First-principles data

compound & space group & system & method & theoretical band gap [eV] & measured \\
\hline
Bi$_3$O$_4$Cl & C2/c & with r2SCAN cell and atomic positions & DD-r2SCANH with spin-orbit coupling & 4.03 & band gap 3.16 eV (powder, optical absorption edge) \\